The (001) surface of CsSi2(NH)(NH2)N2 [P21] was studied in r2SCAN+rVV10, where its ionisation energy equals 1.88 eV.

Within DFT-PBE, the (001) surface of Ba2CaScSi2 [P-4m2] is found to have a γ$_{surf}$ of 0.33 J/m^2.

zinc molybdate [P2/c, no. 13] was studied in r2SCAN+D4, where its V/N equals 10.8 Å³/atom. As measured, ZnMoO4 (P-1) has a volume of 14.27 Å³/atom (diffraction).

AlLa$_3$SrTe$_3$ [Pm$\bar{3}$m, no. 221] was studied in r2SCAN+rVV10, where its V/N equals 34.3 Å³/atom.

The (2 1 1) facet of PtMg$_2$ [I4/mcm, no. 140] was studied in DFT (r2SCAN), where its workfunction equals 3.90 eV.

C1b PtMnSb was studied in DFT (r2SCAN), where its net magnetization equals 1.39 Bohr magnetons per atom. Measurements on PtMnSb (F-43m) find a saturation moment per atom of 1.373 μB (half-Heusler, MgAgAs-type C1b, single crystal, 2 K, SQUID-VSM magnetometry).

Within DFT (r2SCAN), Na2Ba2Ta3O10 [I4/mmm] is found to have a net magnetization of 0.00 Bohr magnetons per atom.

titanium diselenide [P$\bar{3}$m1, no. 164] was studied in DFT-PBE, where its formation energy from the elements equals -1.12 eV per atom.

Within DFT-PBE, Nb$_8$TiLa [P4/nmm, no. 129] is found to have a calculated density of 7.85 g/cc, a decomposition energy ΔE$_d$ (compound minus competing phases) of 44 meV atom⁻¹, an atomisation energy per atom of 6.50 eV per atom and a D(E$_F$) of 1.52 per eV per atom.

InPd$_2$Dy$_5$ [P4/mmm, no. 123] was studied in DFT (r2SCAN) (remark: 4f moments left out; the magnetic order is undecided), where its net magnetization equals 0.27 Bohr magnetons per atom.

Within hybrid DFT (HSE06), K$_2$GeTeO$_6$ [R3, no. 146] is found to have a theoretical smallest valence-to-conduction band separation at the same k-point of 4.97 eV.

Within PBE-D4, the SiO$_2$ molecular sieve with the ATO structure at 2 bar and 340 K (CF4 alone) is found to have a heat of adsorption Q$_{ads}$ of 34.7 kJ mol⁻¹, a diffusion barrier height of 0.960 RT and a log10 of the Henry coefficient in mmol g⁻¹ bar⁻¹ of 0.667.

Within r2SCAN+rVV10, the (0 1 0) facet of lutetium thiophosphate [P$\bar{1}$, no. 2] is found to have a γ$_{surf}$ of 0.23 J/m^2.

Within a learned potential, on slabs that it relaxed and DFT didn't, aluminium carbide [Fd$\bar{3}$m, no. 227] is found to have an area-weighted surface energy of the Wulff shape (MLIP-relaxed slabs, no DFT relaxation) of 2.46 J/m^2, a percentage area of the dominant form in the equilibrium habit, from slabs optimised with a machine-learned interatomic potential and not DFT of 74 %, a Wulff shape flatness (MLIP-relaxed slabs, no DFT relaxation) of 1, an equilibrium morphology elongation (slabs optimised with an ML potential, not with DFT) of 1 and a Wulff particle sphericity Ψ (surface slabs relaxed by a machine-learning force field, not DFT) of 0.95.

Within hybrid DFT (HSE06), ZnNaRbO$_2$ [C2/c, no. 15] is found to have a theoretical smallest valence-to-conduction band separation at the same k-point of 3.44 eV.

Within r2SCAN+rVV10, lautite (CuAsS) is found to have a calculated density of 4.96 g/cc, a decomposition energy ΔE$_d$ (compound minus competing phases) of -10 meV atom⁻¹ and an atomisation energy per atom of 3.66 eV per atom. Measurements on CuAsS (lautite, Pna21) find a density of 4.9 g/cm³.